Calculated properties

According to PBEsol, C54 Ge2Ti (uniaxial strain ∥ [010]: +1.5%) has a distance from Ge to its farthest first-shell neighbor of 2.915 Å and a mean strain normal to the load axis of -0.124 %.
According to SCAN, Mo3ReS8 in P-6m2, no. 187 (at 1.5 GPa) has a N(E) within ~0.4 eV of E_F of 0.232 states/eV per atom.
According to GFN1-xTB (tight binding), S2W in P6_3/mmc, no. 194 (uniaxial strain ∥ [11-20]: +2%, transverse dimensions constant) has a lowest optical-branch frequency at the BZ center (negative for an imaginary mode) of 21.06 cm⁻¹.
At the LAK level, wurtzite AlAs shows a lowest optical-branch frequency at the BZ center (negative for an imaginary mode) of 84.52 cm⁻¹.
At the PET-OMAD-S (machine-learned potential) level, HfZrC2 in R-3m (-1.5% biaxial strain in the (0001) plane) shows a strain energy E_s of 7.464 meV/atom and a direction-averaged in-plane stress σ_ip (positive for tension) of -6.688 GPa.
According to optB88-vdW, a freestanding sheet of MoS4W has a lowest optical-branch frequency at the BZ center (negative for an imaginary mode) of 139.4 cm⁻¹.
At the PET-MAD-S 1.6 (machine-learned potential) level, NbW in R-3m (at 12 GPa) shows an enthalpy difference with respect to the Cmmm structure of 541.2 meV/atom.
According to r2SCAN, rhombohedral Bi in R-3m has a volume of 36.7 Å³/atom. In experiments on it, the volume is 35.07 Å³/atom (78 K, diffraction).
At the PBE level, InGaZnO4 in R3m (+2% biaxial strain in the (0001) plane) shows an electron effective mass of 0.17 m0. As measured, unstrained InGaZnO4 (amorphous) has an electron mass of 0.34 m_e.
At the PET-OMAD-S (machine-learned potential) level, Al4AsSb3 in P-43m, no. 215 shows a volume of 27.5 Å³/atom.
According to HSE06@PBE, BaHfO6SnSr in Pmmm, no. 47 (uniaxial strain ∥ [010]: +1.6%, transverse dimensions constant) has a theoretical band gap E_g of 5.06 eV.
According to PBEsol, M′-NdO4Ta (+2% (010) biaxial strain) has a maximum atom-resolved spin moment of 2.810 μB and a direction-averaged in-plane stress σ_ip (positive for tension) of 5.260 GPa.
At the PBE level, AsNiZr in Pnma, no. 62 shows a total magnetic moment per atom of 0.00 μ_B/atom.
At the r2SCAN level, GeHfO7Sc2 in Cm, no. 8 (+1% (001) biaxial strain) shows a distance from Ge to its farthest first-shell neighbor of 1.797 Å and an out-of-plane strain ε_⊥ for the (001) orientation of -0.938 %.
According to PBEsol, Y2Pt2AsSb in R3m has a heat of formation of -1.18 eV/atom.
At the PBE level, CaKNbO6W in F-43m, no. 216 (at 7.5 GPa) shows a volume of 12.3 Å³/atom.